Cl1 La1 S4 Sc2 [P4/mmm, tetragonal] by DFT-PBEsol (remark: without LO-TO splitting) → highest optical phonon frequency at Γ 338 1/cm
Br1 Cl4 Li5 [Immm, orthorhombic], (010) biaxial strain, ε = -1.2% by DFT-PBEsol → calculated band-gap energy 5.57 eV
Bi1 Mn1 Rb1 [P4/nmm, tetragonal] by DFT-r2SCAN → cell volume per atom 33.8 Å^3/atom
Rb4AgFeF8 [C2/m] by SevenNet-l3i5 (machine-learned potential) (remark: not the ground state) → bulk modulus B0 27 GPa
Co2 P1 Sb1 Zr2 [R3m, rhombohedral] by DFT-PBE → calculated minimum direct band gap 1.040 eV
Bi1 In1 Se2 Te1 [R3m, rhombohedral] by PBEsol+D3 (remark: doubtful) → mh* (harmonic average over directions) 0.349 m0
Mn4 N1 [Pm-3m, cubic], (111) biaxial strain, ε = -1.2% by PET-OMat-S (machine-learned potential) → cell volume per atom 10.4 Å^3/atom; vs experiment: unstrained Mn4 N1 (Pm-3m): volume 11.57 Å³/atom (diffraction)
hexagonal GaN, uniaxial strain ∥ [0001]: -1% by DFT-PBEsol → total (electronic + ionic) dielectric constant 10.3; vs experiment: unstrained GaN (wurtzite, P63mc): static permittivity 9
S2 Sn1 Zn1 [P-6m2, hexagonal] by rev-vdW-DF2 → enthalpy of formation -0.52 eV/atom
MgTiGeO5 [Amm2], -1.2% biaxial strain in the (010) plane by DFT-PBEsol → strain energy Es 2.663 meV per atom, mean biaxial stress (tension positive) -3.256 GPa
Mo3 P2 Ru3 [Pm, monoclinic] by DFT-PBEsol → minimum first-shell distance around Ru 2.302 Å, longest Ru–neighbour distance in the first coordination sphere 2.970 Å
As2 Au1 Co1 Si2 [R3m, rhombohedral] by DFT-PBEsol → cell volume per atom 16.5 Å^3/atom
Pb3SnSeTe3 [P4/mmm], -1% uniaxial strain along [110] by PET-OMAD-S (machine-learned potential) → cell volume per atom 31.3 Å^3/atom
Ni3 Y1 [Pm-3m, cubic] by DFT (LDA) → near-Fermi-level density of states (DOS, window half-width ≈ 0.2 eV) 1.062 states/eV per atom, mean carrier speed at the Fermi energy 2.126 10⁵ m/s, highest spin moment of any atom 0.000 μ_B; vs experiment: Ni3 Y1 (R-3m): ordered moment 0.057 μB (for Ni, neutron diffraction)
Co1 Ni3 Si8 [Cmmm, orthorhombic] by DFT-PBEsol → unit-cell edge length a 7.577 Å, cell length b 10.67 Å, cell length c 3.796 Å, crystal density 4.974 g/cm3, mean nearest-neighbour distance 2.301 Å
Fe2 Ga1 P1 [P21, monoclinic] by DFT-PBE → near-Fermi-level density of states (DOS, window half-width ≈ 0.2 eV) 0.818 states/eV per atom, DOS spin polarization near EF -62.65 %, highest spin moment of any atom 1.021 μ_B
TaWN2 [P3m1], +1.6% biaxial strain in the (0001) plane by DFT-PBEsol → cell volume per atom 12.5 Å^3/atom
3R-WS2, at 1 GPa by PBE+D3(BJ) → unit-cell edge length a 3.149 Å, cell length c 17.86 Å, crystal density 8.056 g/cm3, mean nearest-neighbour distance 2.404 Å, minimum first-shell distance around W 2.404 Å, longest W–neighbour distance in the first coordination sphere 2.405 Å; vs experiment: WS2 (3R, R3m) at ambient pressure: a = 3.158, c = 18.49 Å, density 7.73 g/cm³
Pb2 Si1 [Imm2, orthorhombic], uniaxial strain ∥ [100]: -0.75% by DFT-r2SCAN → unit-cell edge length a 4.468 Å, cell length b 13.68 Å, cell length c 6.574 Å, crystal density 7.317 g/cm3, mean nearest-neighbour distance 2.740 Å, minimum first-shell distance around Pb 2.688 Å
Cd1 Mg4 O6 Zn1 [Pm, monoclinic], (001) biaxial strain, ε = -0.5% by MACE-MPA-0 (machine-learned potential) → strain energy Es 0.506 meV per atom, mean biaxial stress (tension positive) -1.575 GPa
Mn1 W3 [R-3m, rhombohedral] by DFT-PBEsol → crystal density 17.17 g/cm3, mean nearest-neighbour distance 2.666 Å, unit-cell edge length a 8.697 Å, cell length c 2.686 Å, average Mn-site bond length (8 nearest neighbors) 2.671 Å
InAl2P3 [P3m1], on the lattice of InAl2As3 by DFT-r2SCAN → calculated minimum direct band gap 1.755 eV
Si1 V1 [Pnma, orthorhombic] by MACE-MPA-0 (machine-learned potential) (remark: doubtful: it relaxed to a cell whose proportions differ from the given one's by over 8%) → enthalpy of formation -0.42 eV/atom
Mg1 S1 [P63mc, hexagonal] by DFT-HSE06 → calculated band-gap energy 4.56 eV
cubic SrTiO3 [Pm-3m], +0.8% uniaxial strain along [110] by PET-MAD-S 1.6 (machine-learned potential) → cell volume per atom 12.0 Å^3/atom; vs experiment: unstrained SrTiO3 (Pm-3m): volume 11.91 Å³/atom (diffraction)
As1 S3 Tl3 [R3m, rhombohedral] by DFT-PBEsol (remark: without LO-TO splitting) → highest optical phonon frequency at Γ 343 1/cm; vs experiment: highest zone-centre phonon 357 cm⁻¹ (powder, 77 K, infrared absorption)
Ga1 In1 Sb2 [P4/mmm, tetragonal] by LAK → near-Fermi-level density of states (DOS, window half-width ≈ 0.2 eV) 0.442 states/eV per atom, mean carrier speed at the Fermi energy 9.781 10⁵ m/s
Ni1 Ru1 [P4/mmm, tetragonal] by DFT (LDA) → cell volume per atom 11.7 Å^3/atom
C1 O4 Ti1 [F-43m, cubic] by DFT-PBEsol → lowest optical-branch frequency at the BZ center (negative for an imaginary mode) -85.22 1/cm, mean electronic dielectric constant ε∞ 3.242, long-wavelength index of refraction (isotropic average) 1.800, extraordinary minus ordinary refractive index 0.000
Cs4Cu3NiF12 [Im-3m] by PBE+U → net magnetic moment μ 0.05 μ_B/atom
Mo2 N3 Zr1 [P-3m1, trigonal], (0001) biaxial strain, ε = -1% by PET-MAD-S 1.6 (machine-learned potential) → strain energy Es 4.022 meV per atom, mean biaxial stress (tension positive) -6.112 GPa
Ba2 Hf1 O6 Zr1 [P4/mmm, tetragonal] by SevenNet-0 (machine-learned potential) → cell volume per atom 15.1 Å^3/atom